Calculated properties

crystal	space group	system	method	mean atomic volume [Å³ per atom]	lab value
InAl<sub>6</sub>N<sub>7</sub>	R3m, rhombohedral	-	SevenNet-0+D3(BJ) (machine-learned potential)	11.2	-
MgV<sub>2</sub>O<sub>6</sub>	C2/m, monoclinic	-	DFT (PBEsol)	13.2	volume 11.28 Å³/atom (diffraction)
CdGaAlSTe<sub>3</sub>	P1, triclinic	-	PET-MAD-S 1.6+D3(BJ) (machine-learned potential)	29.6	-
beta-MoGe<sub>2</sub>	I4/mmm, tetragonal	-1.2% uniaxial strain along [100]	rSCAN	15.0	unstrained MoGe2 (Pnma): volume 15.65 Å³/atom (diffraction)
Ga<sub>4</sub>BiAs<sub>3</sub>	P-43m, cubic	-	GFN1-xTB (tight binding)	27.3	-
La<sub>6</sub>As<sub>3</sub>P	Cm, monoclinic	+1.5% uniaxial strain along [100]	DFT (r2SCAN)	33.9	-
HfZrNi<sub>4</sub>B<sub>4</sub>	Cmmm, orthorhombic	-	GAM	10.0	-
ScAgAl	Amm2	-	DFT (r2SCAN)	18.8	-